crystal, space group, case, method, remark, result, experiment
MgCa2F6, P-31m, -, PBEsol, doubtful: two programs disagree under PBEsol, birefringence (extraordinary less ordinary index) -0.045, -
ZnN6, C2, -, LAK, doubtful: it includes the strain energy of another functional's geometry, formation energy 0.30 eV per atom, ZnN6 (phase not stated): formation enthalpy = 52 kcal/mol (298.15 K)
AsF3, Pna21, -, HSE06+D3(BJ), -, calculated band gap 6.85 eV, -
Nb2ZrTiN4, P3m1, -, PBEsol, -, resistivity at 300 K 51.1 μΩ cm, -
Cd2AsI, I-42d, at 1 GPa, vdW-DF3-opt2, -, volume 33.1 Å³ per atom, -
K2HgBr3Cl, Cm, -, PBEsol, -, volume 31.9 Å³ per atom, -
CaAl2Sb2, R-3m, -, r²SCAN, -, volume 28.6 Å³ per atom, -
silver aluminum selenide (AgAlSe2), P-4m2, -0.75% equibiaxial strain in (001), PBEsol+D3(BJ), -, calculated smallest direct gap 0.779 eV, unstrained AgAlSe2 (I-42d): band gap = 2.55 eV
2H-MoTe2, P63/mmc, -1% uniaxial strain along [0001], HSE06, -, calculated band gap 1.12 eV, "unstrained MoTe2 (P63/mmc): band gap = 1.0 eV (single crystal, resistivity versus temperature)"
Cs2SrZn2Se3S, Cm, -, r²SCAN, -, lowest optical phonon at the zone centre (negative if imaginary) 44.57 cm⁻¹, -
ScGaAl2N4, Cmmm, -, PET-OMat-S (machine-learned potential), -, lowest optical phonon at the zone centre (negative if imaginary) 163.7 cm⁻¹; mean lattice thermal conductivity at 300 K 10.33 W/(m K); mean lattice thermal conductivity at 300 K with a single isotope of each element 10.37 W/(m K), -
InGa5P4As2, P1, -, PET-OMat-S (machine-learned potential), -, formation energy -0.35 eV per atom, -